DFT results

HgCdAsBr (Pmma, No. 51)
functional: HSE
calculated band gap: 2.01 eV

Ba₂VO₃F₃ (Cm, No. 8)
functional: GGA-PBEsol
calculated band gap: 2.81 eV

Ca₃MoO₆ (R-3, No. 148)
functional: r2SCANh
calculated band gap: 3.84 eV

Cs4Mo2O7(O2) (P1)
functional: r2SCAN+U
calculated band gap: 2.30 eV

Rb₂CuHgBr₆ (P2₁/c, No. 14)
functional: r2SCAN+rVV10
calculated band gap: 0.70 eV

Ba₃CdS₄ (I-43m, No. 217)
functional: GGA-PBE
calculated band gap: 2.28 eV

MgBe2N2 (I4/mcm)
functional: HSE
calculated band gap: 3.27 eV

Bi₂GaAlO₆ (Pm, No. 6)
functional: HSE
calculated band gap: 3.22 eV

UAuBi₂ (P4/nmm, No. 129)
functional: r²SCAN
calculated band gap: 0.00 eV

AlPO₄ (P2₁, No. 4)
functional: HSE
calculated band gap: 7.43 eV
expt.: AlPO4 (phase not stated): optical gap 8.1 eV

CsTl₄F₅ (I-4, No. 82)
functional: r²SCAN
calculated band gap: 3.44 eV

Na3SbS4 (I-42m)
functional: r²SCAN
calculated band gap: 2.57 eV

OsSbTe (P21/c), start: r²SCAN
functional: GW (G0W0@r2SCAN)
calculated band gap: 1.33 eV

Na₂CoO₃ (C2/m, No. 12)
functional: r2SCAN+U
calculated band gap: 1.44 eV

K₂TeO₃ (P31m, No. 157)
functional: HSE
calculated band gap: 4.60 eV

Pb(OH)₃ (P3, No. 143)
functional: r2SCAN+rVV10
calculated band gap: 2.01 eV

NiPdF₆ (R-3, No. 148)
functional: HSE
calculated band gap: 3.09 eV

Cu₂FeF₉ (P-3m1, No. 164)
functional: r2SCAN+U
calculated band gap: 1.57 eV

NiCrO₄ (Cmcm, No. 63)
functional: HSE
calculated band gap: 3.08 eV

BaCrReO₆ (P312, No. 149)
functional: r2SCAN+U
calculated band gap: 1.36 eV

CoRhPdZn (F-43m)
functional: r²SCAN
calculated band gap: 0.00 eV

Sr₄CaO₅ (I4/m, No. 87)
functional: HSE
calculated band gap: 4.88 eV

Tl₂CdSnSe₄ (Cmcm, No. 63)
functional: HSE
calculated band gap: 1.13 eV
expt.: Tl2CdSnSe4 (I-42m): band gap 1.39 eV (optical)

TaCoSi (P-62m, No. 189), no spin
functional: r²SCAN
calculated band gap: 0.00 eV

Tl₂HgSb₂Te₅ (Cm, No. 8)
functional: HSE
calculated band gap: 0.58 eV

PbBiO₂F (P4/nmm, No. 129)
functional: HSE
calculated band gap: 2.32 eV

NaMn2HO2 (Imm2)
functional: HSE
calculated band gap: 3.30 eV

CaCrSb (P4/nmm)
functional: r²SCAN
calculated band gap: 0.28 eV

PaOF₃ (R32, No. 155)
functional: HSE
calculated band gap: 5.53 eV

Rb5Sn2I3 (C2)
functional: HSE
calculated band gap: 1.40 eV

Rb₃BP₂ (C2/c, No. 15)
functional: r2SCAN+rVV10
calculated band gap: 2.05 eV

CrNiRh (Amm2, No. 38), no spin
functional: r²SCAN
calculated band gap: 0.00 eV